[r2SCAN] orthorhombic ZnY₃S₂ in Cmcm, No. 63: bulk modulus = 86 GPa
[r2SCAN] rhombohedral PtCa₄O₆ in R-3c, No. 167: bulk modulus = 120 GPa
[r2SCAN+rVV10] tetragonal La₅SbTe₄ in I4/m, No. 87: bulk modulus = 60 GPa
[r2SCAN] orthorhombic Sc₂Fe₂Te₅ in Cmc2₁, No. 36: bulk modulus = 57 GPa
[r2SCAN] cubic polonium dioxide in Fm-3m, No. 225: bulk modulus = 185 GPa
[r2SCAN] kesterite-type ZnCu₂GeTe₄: bulk modulus = 54 GPa
[r2SCAN] Li3Sc5O8 in P-4m2: bulk modulus = 161 GPa
[r2SCAN+rVV10] monoclinic Ba₃Ge₂P₄ in P2₁/c, No. 14: bulk modulus = 47 GPa
[r2SCAN] tetragonal Cu₄BaAs₃ in P4/mmm, No. 123: bulk modulus = 73 GPa
[r2SCAN+rVV10] orthorhombic silicon monoselenide in Cmc2₁, No. 36: bulk modulus = 30 GPa
[r2SCAN+rVV10] trigonal GaGdCl in P-3m1, No. 164: bulk modulus = 37 GPa
[r2SCAN+U] monoclinic SnFeLaCaO₆ in P2₁, No. 4: bulk modulus = 170 GPa
[r2SCAN+U] orthorhombic perovskite samarium orthoferrite: bulk modulus = 190 GPa; vs expt.: bulk modulus = 183 GPa (orthorhombic perovskite, powder, synchrotron XRD in diamond anvil cell)
[r2SCAN] Heusler Co2FeSn in Fm-3m: bulk modulus = 182 GPa
[r2SCAN] orthorhombic ZnCdMg₂O₄ in Pmn2₁, No. 31: bulk modulus = 126 GPa
[PBEsol] tetragonal InPd₂Hf₂ in P4/mbm, No. 127: bulk modulus = 150 GPa
[r2SCAN] tetragonal CoYSb₂ in P4/nmm, No. 129: bulk modulus = 78 GPa
[r2SCAN] hexagonal SnAgGd in P6₃mc, No. 186: bulk modulus = 76 GPa
[r2SCAN] Fe3Ir in Fm-3m: bulk modulus = 223 GPa
[r2SCAN] orthorhombic Ir₃ZrMg₂ in Cmmm, No. 65: bulk modulus = 176 GPa
[r2SCAN+rVV10] orthorhombic SnMgAsP in I2₁2₁2₁, No. 24: bulk modulus = 59 GPa
[r2SCAN] hexagonal BABF in P-62c, No. 190: bulk modulus = 79 GPa
[r2SCAN] cobalt triantimonide skutterudite: bulk modulus = 92 GPa; vs expt.: bulk modulus = 84 GPa (skutterudite)
[r2SCAN+rVV10] rhombohedral Sb₄TeS₂ in R-3m, No. 166: bulk modulus = 38 GPa